Simulation summary

| compound | space group | method | volume [Å³ per atom] | measured |
|---|---|---|---|---|
| Ca2Sb | P4/nmm, No. 129 | r2SCAN meta-GGA | 31 | Ca2Sb (I4mm): volume = 30.04 Å³/atom (diffraction) |
| BiGeRb2SbSn | Cm, No. 8 | r2SCAN meta-GGA | 38 | - |